Simulation summary

Ag2VAsO6 [P-1], germanium at the arsenic position (Ge(As)), 1 out of 4 / DD-RSH-CAM / computed largest energy gap near the Fermi level 2.545 eV / computed energy gap between occupied and unoccupied states 1.365 eV / total spin magnetic moment of the cell 1 Bohr magnetons / largest local magnetic moment (spin contribution) 0.318 Bohr magnetons
BaSrZnWO6 [F-43m], neutral vacancy on the barium sublattice (V(Ba)), 40 atoms per supercell / DFT-LDA (remark: doubtful: the moment doesn't fit the electron count, so bands are partly filled on this k-mesh) / computed largest energy gap near the Fermi level 2.938 eV / computed energy gap between occupied and unoccupied states 0.000 eV [observed: undoped BaSrZnWO6 (Fm-3m): band gap = 3.5 eV (powder, 295 K, diffuse reflectance)]
CsH4AlO2F4 [C2/c] / DFT (PBEsol) / computed largest energy gap near the Fermi level 6.454 eV / computed energy gap between occupied and unoccupied states 6.454 eV
Be3ZnSe4 [P-43m], substitutional B on the Zn site, 1 of 8 replaced / DFT (r2SCAN) / computed largest energy gap near the Fermi level 2.933 eV / computed energy gap between occupied and unoccupied states 0.000 eV